Computed values

## La2BiHfO4 (P4/mmm, tetragonal)
DFT-r2SCAN results
average volume per atom: 18.1 Å³ per atom

## Cs5SnAs2P (Pnma)
r2SCAN+rVV10 results
lattice thermal conductivity κa at 300 K from r2SCAN BTE calculations: 0.28 W/m-K
κ_lat,b (300 K, BTE, r2SCAN): 0.31 W/m-K
lattice thermal conductivity along the c axis at 300 K (BTE, r2SCAN): 0.24 W/m-K
phonon mean free path at which the normalized cumulative κL reaches 0.5 (BTE with r2SCAN, T = 300 K): 7.2 nm
average lattice thermal conductivity κL at 300 K without isotope scattering (Boltzmann transport equation, r2SCAN): 0.28 W/m-K
4-phonon to total scattering rate ratio for heat-carrying modes (phonon BTE, r2SCAN, 300 K): 18.6 %

## CoNiBe2 (P4/mmm, tetragonal), (110)-oriented surface, nonmagnetic calculation
DFT-r2SCAN results
vacuum work function: 5.05 eV

## LiCaAlF6 (P-31c)
DFT-r2SCAN results
E_form: -3.87 eV per atom

## V3B7 (P6/m), (20-21) surface
DFT-r2SCAN results
surface formation energy: 2.72 J/m2

## SrTa3Ir2PtCuSn4 (R3m, rhombohedral)
DFT-r2SCAN results
D_calc: 11.32 g/cm^3
cohesion energy: 5.71 eV per atom

## MgGa2Se4 (R-3m, rhombohedral)
DFT-HSE06 results
calculated minimum direct energy gap: 1.26 eV
measured: band gap 2.2 eV (290 K, optical absorption)

## stannite Cu2CdSiTe4, temperature: 300
derived from AMSET without the carriers' screening of phonons (r2SCAN's bands fitted to HSE06's, with spin-orbit coupling), and from the phonons' Boltzmann equation (r2SCAN) results
maximum p-type thermoelectric figure of merit at 600 K (κL scaled from 300 K): 0.5

## Y7In3N2 (Cmmm)
DFT-r2SCAN results
plasma frequency anisotropy ωp,mid/ωp,max along the principal axes: 0.85
flat-surface absorptance averaged over the solar spectrum: 51 %
visible light transmittance of a film 10 nm thick: 25 %
negative of the ratio of the real to the imaginary part of the permittivity at 633 nm: 0.00
reflectance at 633 nm: 52 %
absolute reflectance anisotropy between polarizations at 633 nm: 9 points

## HgCdIn4Se8 (F-43m, cubic)
DFT-r2SCAN results
G-modulus: 18 GPa
modulus of elasticity in tension: 49 GPa

## Pt2GaSbS2 (P2_1, monoclinic), wavelength: 248
DFT-HSE06 results
HSE06 refractive index at 248 nm: 2.50
birefringence Δn (λ = 248 nm, HSE06 bands): 0.139

## RbB2PO6 (I4_1/acd, tetragonal), (001)-oriented surface
DFT-r2SCAN results
ionization energy: 7.25 eV

## WBSe3 (P3m1)
r2SCAN+rVV10 results
D_calc: 7.57 g/cm^3
energy relative to competing phases: 17 meV/atom
cohesion energy: 5.01 eV per atom

## SnSb2 (P-3m1, trigonal)
r2SCAN+rVV10 results
bulk modulus B: 61 GPa

## Tl2GaSn(AsO4)3 (P2_13, cubic)
DFT-HSE06 results
calculated minimum direct energy gap: 4.15 eV

## As2O2S (P21/c), (010) surface
r2SCAN+rVV10 results
ionization energy: 6.31 eV

## CuO (Pbam, orthorhombic)
r2SCAN+U results
E_form: -0.79 eV per atom
measured: CuO (C2/c): formation enthalpy -37.1 kcal/mol, or -0.804 eV/atom (298 K)

## La7Te8 (Fm-3m)
r2SCAN+rVV10 results
D_calc: 6.19 g/cm^3
energy relative to competing phases: 8 meV/atom
cohesion energy: 5.16 eV per atom
electronic density of states at the Fermi level N(EF): 0.53 per eV per atom

## Cs2HgCd2Te3S (C2, monoclinic)
DFT-r2SCAN results
D_calc: 5.43 g/cm^3
energy relative to competing phases: 21 meV/atom
cohesion energy: 2.35 eV per atom

## TiV2O7 (C2, monoclinic)
r2SCAN+U results
remark: without LO-TO splitting
highest Γ-point phonon frequency: 1061 1/cm

## ZnSi7P2 (I-4m2, tetragonal), temperature: 300, grain: 20
DFT-r2SCAN results
max. principal κL (300 K, BTE, r2SCAN): 48.78 W/m-K
average lattice thermal conductivity κL at 300 K without isotope scattering (Boltzmann transport equation, r2SCAN): 41.77 W/m-K
4-phonon to total scattering rate ratio for heat-carrying modes (phonon BTE, r2SCAN, 300 K): 6.3 %
phonon mean free path at which the normalized cumulative κL reaches 0.5 (BTE with r2SCAN, T = 300 K): 244.3 nm
lattice thermal conductivity κa at 300 K from r2SCAN BTE calculations: 48.78 W/m-K
κ_lat,b (300 K, BTE, r2SCAN): 48.78 W/m-K

## Rb3ReO5 (P-421m)
r2SCAN0 results
E_form: -1.88 eV per atom

## Na2AuSb (Cmcm, orthorhombic)
r2SCAN+rVV10 results
D_calc: 6.03 g/cm^3
energy relative to competing phases: -45 meV/atom
cohesion energy: 2.73 eV per atom

## MgPdAs (I4/mmm, tetragonal)
DFT-r2SCAN results
G-modulus: 22 GPa
modulus of elasticity in tension: 62 GPa

## BiAlSe2 (R-3m, rhombohedral)
DFT-r2SCAN results
bulk modulus B: 64 GPa

## Mg7Si2Bi2 (Fd-3m, cubic)
DFT-r2SCAN results
E_form: -0.17 eV per atom

## chalcopyrite ZnSnN2 (I-42d, tetragonal), temperature: 300, grain: 20
Boltzmann equation in r2SCAN results
directionally averaged lattice thermal conductivity κL at 300 K from the r2SCAN phonon BTE: 48.00 W/m-K
minimum principal component of κph(300 K) from the BTE at the r²SCAN level: 46.07 W/m-K
max-to-min anisotropy ratio of the phonon thermal conductivity at 300 K from r²SCAN BTE calculations: 1.13
mean relative spectral width of the phonon modes at 300 K from Boltzmann transport theory at the r²SCAN level: 0.40 %
off-diagonal share of the lattice thermal conductivity at 300 K from r2SCAN Boltzmann transport: 1.00 %
average lattice thermal conductivity at 300 K for a grain size of 20 nm (r2SCAN): 8.4 W/m-K

## CdAl2SiP4 (I-42m, tetragonal)
DFT-r2SCAN results
optical dielectric constant calculated with r2SCAN: 8.41

## ScNb5C6 (P-3m1, trigonal)
DFT-r2SCAN results
bulk modulus B: 284 GPa

## In2Ge3SiS2 (P3m1, trigonal), (11-20)-oriented surface
r2SCAN+rVV10 results
surface formation energy: 1.09 J/m2

## Y4CoSc3W4O24 (P1, triclinic)
r2SCAN+rVV10 results
bulk modulus B: 139 GPa

## YHfZr4GeNbO16 (P-42m, tetragonal), (001)-oriented surface
DFT-r2SCAN results
surface formation energy: 1.10 J/m2